DFT (PBEsol) predicts that As2 Ba1 Ca1 Sr1 (No. 36) has a volume of 32.6 Å³/atom.

r2SCAN meta-GGA gives hexagonal ZnTe (No. 186) (+1.5% uniaxial strain along [11-20], other dimensions held) a computed band gap of 1.75 eV. Measurements on ZnTe (P63mc) find a band gap of 2.3 eV (nanostructure, micro-photoluminescence of single nanowires at room temperature).